First-principles data

MACE-MPA-0 (machine-learned potential) gives tetragonal Ir$_{3}$ZnGa$_{2}$ [P4/mmm] a formation energy of -0.37 eV/atom. HSE06 gives ZnV2O6 [C2] (+1.5% biaxial strain in the (100) plane, other dimensions held) a computed band gap of 4.08 eV. Measurements on unstrained ZnV2O6 (C2/m) find a band gap of 2.09 eV (powder, diffuse reflectance). r2SCAN predicts that tetragonal MoVIr$_{2}$ [P4/mmm] has a formation energy of -0.43 eV/atom. HISS gives trigonal NiCuBi$_{2}$ [P$\bar{3}$m1] a lowest optical phonon at the zone centre (negative if imaginary) of 75.24 cm⁻¹. PBEsol predicts that orthorhombic GaAl$_{4}$N$_{5}$ [Imm2] (uniaxial strain ∥ [100]: -0.5%) has a lowest optical phonon at the zone centre (negative if imaginary) of 153.2 cm⁻¹, a mean lattice thermal conductivity at 300 K of 105.6 W/(m K) and a mean lattice thermal conductivity at 300 K with a single isotope of each element of 109.0 W/(m K). AM05 gives cubic BAs [F-43m] a computed band gap of 1.11 eV. In the lab, it shows a band gap of 1.8 eV (approximate value). PBEsol gives pyrite-type RuS$_{2}$ (at a pressure of 9 GPa) a computed band gap of 0.48 eV. Measurements on RuS2 (pyrite, Pa-3) find a band gap of 1.25 eV (n-type). TPSS gives ZrGeO4 [Cmmm] (-1.5% biaxial strain in the (010) plane) an energy relative to the unstrained cell of 11.23 meV/atom and a mean in-plane stress, positive in tension of -10.42 GPa. HSE12s predicts that rhombohedral Hf$_{2}$NiGa$_{3}$ [R$\bar{3}$m] has a computed band gap of 0.00 eV. r2SCAN+rVV10 gives tetragonal K$_{2}$TaSBr$_{5}$ [I4mm] a computed band gap of 1.86 eV. PBEsol predicts that tetragonal V$_{2}$CuAl [I4/mmm] has a lowest optical phonon at the zone centre (negative if imaginary) of 196.0 cm⁻¹. PET-MAD-S 1.6 (machine-learned potential) predicts that In4GaP4Sb [Imm2] (at 6 GPa) has a lowest optical phonon at the zone centre (negative if imaginary) of 26.56 cm⁻¹. r2SCAN+D3(BJ) predicts that rhombohedral WSSe [R3m] (at a pressure of 4 GPa) has a volume of 17.9 Å³/atom. MS1 gives rhombohedral LiPbF$_{3}$ [R3m] a hole mass (harmonic mean over directions) of 1.506 m_e. HISS+SOC gives monoclinic In$_{2}$S$_{2}$Se [Cc] a bulk modulus of 22 GPa. HSE06 gives SrCrO4 [I41/amd] a computed smallest direct gap of 3.721 eV and a hole mass (harmonic mean over directions) of 4.815 m_e.